crystal & symmetry & system & functional & remark & result & measured \\
\hline
TiSn$_{7}$O$_{16}$ & Immm & spin-unpolarized & r²SCANh & - & mass density 6.68 g/cm3 & - \\
PbNi$_{6}$Mn$_{2}$Te$_{3}$O$_{18}$ & P6$_{3}$/m & neutral oxygen-site vacancy (VO), at the O-rich extreme & r²SCAN+U & - & formation enthalpy 3.26 eV & - \\
Hf$_{3}$MnRu$_{4}$ & P4/mmm & - & r2SCAN & - & formation energy from the elements -0.65 eV/atom & - \\
V$_{15}$Si$_{8}$O$_{52}$(AsO$_{4}$) & R3 & - & HSE06 & - & theoretical band-gap energy (incl. SOC) 3.90 eV & - \\
Li$_{4}$Ni$_{3}$Sn(PO$_{4}$)$_{4}$ & Pm & - & r²SCAN+U & the magnetic order is undecided & maximum on-site magnetic moment 1.72 μ_B; magnetization 0.08 T; magnetic energy difference ΔE = E$_{other}$ − E$_{FM}$ (lowest-energy other order) -6 meV per magnetic atom & - \\
zircon scandium orthovanadate & - & - & r²SCAN+rVV10 & - & cell volume per atom 11.6 A^3/atom & volume 11.72 Å³/atom (diffraction) \\
TaSbO4 & Pnna & - & HSE06 & - & formation energy from the elements -2.27 eV/atom & - \\
NiZr2S4 & C2/m & - & r2SCAN & - & mass density 4.75 g/cm3; energy above the lowest-energy combination of other phases 86 meV per atom; cohesive energy 5.46 eV/atom; electronic density of states at the Fermi level N(E$_{F}$) 0.27 per eV per atom & - \\
Ta$_{5}$B$_{6}$ (111) surface & Cmmm & - & r2SCAN & - & specific surface energy 3.04 J/m² & - \\
Na2ZnSe2 & Ibam & - & r²SCAN+rVV10 & - & cell volume per atom 23.1 A^3/atom & - \\
CaY$_{2}$S$_{4}$ & Pnma & - & r2SCAN & - & formation energy from the elements -2.40 eV/atom & - \\
Mn$_{4}$Ir$_{7}$Ge$_{6}$ & Im-3m & - & r2SCAN & - & mass density 12.79 g/cm3; energy above the lowest-energy combination of other phases 41 meV per atom; cohesive energy 5.41 eV/atom; electronic density of states at the Fermi level N(E$_{F}$) 0.32 per eV per atom & - \\
Cs3CoBr5 & I4/mcm & - & a learned potential, on slabs that it relaxed and DFT didn't & - & average surface energy of the equilibrium crystal shape from slabs relaxed with a machine-learned potential rather than DFT 0.21 J/m²; area fraction of the dominant facet family in the Wulff shape (MLIP-relaxed slabs, no DFT relaxation) 30 %; flatness of the Wulff construction from slabs optimized with a machine-learned interatomic potential and not with DFT 1; elongation of the equilibrium crystal shape from slabs relaxed with a machine-learned potential rather than DFT 1.27; equilibrium morphology sphericity (slabs optimised by ML potential, not by DFT) 0.94 & - \\
Y4ZrRh5 & P4/mmm & - & r2SCAN & - & modulus of elasticity in shear 36 GPa; E 98 GPa & - \\
La$_{5}$Mo$_{2}$O$_{12}$ & C2/m & - & r2SCAN & - & modulus of elasticity in shear 58 GPa; E 154 GPa & - \\
Cs$_{2}$Li$_{2}$As (0001) surface & R-3m & - & r²SCAN+rVV10 & - & specific surface energy 0.19 J/m² & - \\
Zn3GaO3N & P3m1 & - & HSE06 & - & theoretical E$_{g}$ (direct) 2.37 eV; theoretical band-gap energy (incl. SOC) 2.36 eV & - \\
thoreaulite (SnTa$_{2}$O$_{6}$) & - & - & G₀W₀@r²SCAN, before the exciton & - & theoretical G0W0 band gap without excitonic effects 3.76 eV & - \\
PtAgBi$_{2}$ (02-21) surface & P-3m1 & - & r2SCAN & - & work function φ 4.21 eV & - \\
Ca$_{2}$Au$_{3}$Pb$_{2}$ & R-3m & - & r²SCAN+rVV10 & - & formation energy from the elements -0.60 eV/atom & - \\
GeSe2 & Fdd2 & (110) surface & r2SCAN & - & specific surface energy 0.26 J/m² & - \\
MgPdAl & Amm2 & neutral aluminum-site vacancy (VAl) & r2SCAN & - & change in total supercell magnetisation on introducing a vacancy 0.00 μ_B & - \\
PbInO$_{2}$ (01-12) surface & R-3m & - & LDA & - & specific surface energy 0.77 J/m² & - \\
Ni$_{2}$CrTe$_{3}$ & P2$_{1}$/m & - & r²SCAN+rVV10 & - & sliding energy barrier 3.82 meV/Å^2; interlayer sliding barrier (at the harder gap if there are two) 3.82 meV/Å^2 & - \\